DFT results

cubic perovskite EuTiO3; LAK (remark: in its own antiferromagnetic order); magnetic moment: 0.0 μB per atom; vs experiment: EuTiO3 (perovskite, slightly tetragonal at low temperature, I4/mcm): saturation moment per atom 1.346 μB (powder, SQUID magnetometry)
yellow-phase CsSnI3 (Pnma); r2SCAN; lattice constant a: 10.611 Å; lattice constant b: 4.774 Å; lattice constant c: 17.947 Å; vs experiment: a = 10.35, b = 4.763, c = 17.684 Å (300 K, diffraction, on the paper's own axes)